Calculations on hexagonal Li2MgSb (P6_3/mmc) with HSE yield a theoretical Eg of 0.0 eV. With GGA-PBEsol, we obtain for cubic RuRhGa2 (Fm-3m) (at the lattice parameters of RuCoGa2) a C44 of 144.5 GPa, a Poisson's ratio (Voigt–Reuss–Hill average) of 0.304, a polycrystalline longitudinal elastic wave velocity vl of 6.522 km/s, a vt (polycrystal) of 3.460 km/s and a Debye temperature from elastic constants of 496.1 K. Calculations on InGaSe2 (P-6m2) with vdW-DF-cx yield a V/N of 27 Å3/atom. With GGA-PBEsol, we obtain for rhombohedral MgZnTe2 (R3m) (0.5 GPa) a V/N of 30 Å3/atom. Calculations on Pd4SiGe (P-6m2) (at 3 GPa) with GGA-PBEsol yield a DOS within ~0.2 eV of EF of 0.469 states/eV per atom. Calculations on monoclinic In2Ga8As5Sb5 (Cm) ((001) biaxial strain, ε = +1%) with GGA-PBEsol (remark: doubtful) yield an elastic strain energy of 1.515 meV per atom. With GGA-PBEsol, we obtain for orthorhombic ZrO2 (zirconium dioxide) (Pca2_1) a V/N of 11 Å3/atom. In the lab, it shows a volume of 11.28 Å³/atom (diffraction). With GGA-PBEsol, we obtain for trigonal ZnS (zinc sulphide) (P3m1) a theoretical Eg of 1.9 eV. In experiments on ZnS (phase not stated), the band gap is 3.67 eV (bulk). Calculations on rhombohedral CdSnO3 (cadmium metastannate) (R32) with MACE-MPA-0 (machine-learned potential) yield a V/N of 13 Å3/atom. Calculations on tetragonal InSr2VO6 (P4/mmm) with GGA-PBE yield a mass per unit volume of 5.477 g/cm³, a mean NN distance of 2.119 Å, a lattice constant a of 4.054 Å, a lattice parameter c of 8.061 Å and an average distance from the In site to its 6 nearest neighbors of 2.098 Å. With HSE, we obtain for monoclinic Cd2As3I (C2/c) a theoretical minimum direct band gap of 1.806 eV. Calculations on orthorhombic Zr3GeO8 (Cmmm) with GGA-PBE yield a bulk modulus of 195 GPa.